Computed values

According to DFT (r2SCAN), CoPtNiSi3 (Pmm2) (-2.4% uniaxial strain along [100]) has a DOS within ~0.2 eV of E_F of 0.524 states/eV per atom, a total energy per atom referenced to zero strain of 1.046 meV/atom and a uniaxial tensile stress (negative in compression) of -0.558 GPa.
At the DFT (LDA) level, tetragonal Hf5Mn4Ru (P4/mmm) shows a calculated bandgap of 0.00 eV.
According to HSEsol, hexagonal W4AlGeC2 (P-6m2) has a volume per atom of 13.0 Å3/atom.
At the rVV10 level, monoclinic C4H4N6Te5 (P21/c) shows an effective mass of electrons of 1.76 m0.
At the DFT (PBEsol) level, monoclinic Au3Pd7 (C2/m) shows a lowest optical phonon frequency at Γ (imaginary shown as negative) of 65.38 cm-1.
According to DFT (PBEsol), NaCrHfTe4 (Cm) (spins alternating (110) planes) has a largest on-site spin moment of 2.924 μB and an energy relative to the FM-initialized state of 22.55 meV per Cr atom.
According to DFT (PBEsol), cubic La2Zr2O7 (Fd-3m) has an enthalpy of formation of -3.62 eV atom⁻¹. In experiments on it, the formation enthalpy is -4102 kJ/mol (powder, 298 K, high-temperature oxide melt drop solution calorimetry).
At the r2SCAN+D3(BJ) level, monoclinic In3BN2Sb2 (Pm) shows a first-shell ⟨d⟩ at the In site of 2.303 Å.
According to PET-OMat-S (machine-learned potential), tetragonal ZnGeSi2N4 (I-4) (remark: without LO-TO splitting) has a top zone-centre optical mode of 861 cm-1.
According to DFT (LDA), tetragonal Zr4O4TeS3 (I4mm) (remark: doubtful: it includes the strain energy of another functional's geometry) has an enthalpy of formation of -2.65 eV atom⁻¹.
At the MS-B86bl level, trigonal InMnVF6 (P-31c) (remark: doubtful: it includes the strain energy of another functional's geometry) shows a ΔE vs. P312 order of -0.197 meV/atom.
According to hybrid DFT (HSE06), tetragonal Sr4PbTe5 (I4/mmm) has a calculated direct gap E_g,dir of 1.881 eV.
At the OFR2 level, orthorhombic CoPtZrSi2 (F222) shows a calculated bandgap of 0.00 eV.
At the MACE-MPA-0 (machine-learned potential) level, orthorhombic Ba2ZnBi2 (Ibam) (-1.2% uniaxial strain along [010]) shows a volume per atom of 38.3 Å3/atom. When unstrained Ba2ZnBi2 (Ibam) is measured, the volume is 36.96 Å³/atom (200 K, diffraction).
At the PBEsol+DMFT level, FeCo9Pt2 (P3m1) shows a largest local d moment surviving at long times in the paramagnet of 2.028 μB and an instantaneous d-shell moment (maximum over sites) of 2.509 μB.
According to DFT (r2SCAN), monoclinic Rb3NaAu2Bi2 (Pm) has an effective mass of electrons of 0.27 m0.
At the SevenNet-l3i5 (machine-learned potential) level, tetragonal Fe2Rh4InGa (P4/mmm) shows a single-crystal elastic constant C44 of 63.46 GPa, a ν (Hill average) of 0.384, a longitudinal wave velocity of the polycrystalline aggregate of 4.831 km/s, a shear sound speed (polycrystalline) of 2.100 km/s and a Debye temperature from elastic constants of 288.6 K.
At the DFT (PBEsol) level, monoclinic HfTi2N3 (C2/m) (+0.5% biaxial strain in the (010) plane) shows a calculated bandgap of 0.00 eV.
According to BEEF-vdW, tetragonal RhPdNi2Sn2 (P4mm) has a volume per atom of 16.3 Å3/atom.
According to PET-OMat-S (machine-learned potential), tetragonal Co2AuCuN (P4/mmm) (remark: not the ground state) has a G_H of 70.76 GPa, a Young's modulus E in the Hill approximation of 186.9 GPa, a highest zone-center phonon frequency of the computed cell of 551.5 cm-1, a ν (Hill average) of 0.321, a longitudinal wave velocity of the polycrystalline aggregate of 4.869 km/s and a shear sound speed (polycrystalline) of 2.501 km/s.
At the r2SCAN-L level, Sc2Au2In3 (C2/m) shows a DOS within ~0.2 eV of E_F of 0.407 states/eV per atom.
At the DFT (r2SCAN) level, tetragonal Ba2ScAgO4 (P4/mmm) shows a volume per atom of 17.9 Å3/atom.
According to GLLB-SC, hexagonal Ga4SiC4 (P63mc) has a calculated bandgap of 1.56 eV.
According to DFT (r2SCAN), Cd2ZnSSe2 (Cmc21) (+1.2% uniaxial strain along [100]) has an effective mass of electrons of 0.13 m0.
According to hybrid DFT (HSE06), tetragonal Rb2GeBr4 (I4/mmm) has an enthalpy of formation of -1.39 eV atom⁻¹.
At the r2SCANh level, ZnAl2O4 spinel (Fd-3m) (+3.6% biaxial strain in the (111) plane) shows a calculated direct gap E_g,dir of 4.923 eV.
At the DFT (r2SCAN) level, orthorhombic NbWPtCu (Pmm2) (at 8 GPa) shows a volume per atom of 14.6 Å3/atom.
According to LDA (VWN), rhombohedral GeSi2C2 (R3m) (on the lattice of SnSi2C2) has a calculated bandgap of 0.00 eV.
According to DFT (PBEsol), tetragonal AgSc4AlSe8 (P-42m) (remark: doubtful) has an effective mass of electrons of 1.90 m0.
At the DFT (r2SCAN) level, orthorhombic CsRbLi2Br4 (Imm2) (+2.4% shear strain between [100] and [010]) shows an effective mass of electrons of 0.39 m0.
According to hybrid DFT (HSE06), monoclinic Ba2SiTeSe3 (P21/m) has a calculated direct gap E_g,dir of 2.699 eV.
According to PBEsol+D3, HZn2PS5 (P-1) has a calculated bandgap of 2.18 eV.